Calculated properties

According to DFT-PBEsol, SnNi2Sc2 (space group P4/mbm, no. 127) has an atomic volume of 16.4 Å³ per atom. Experimentally, it has a volume of 17.00 Å³/atom (diffraction).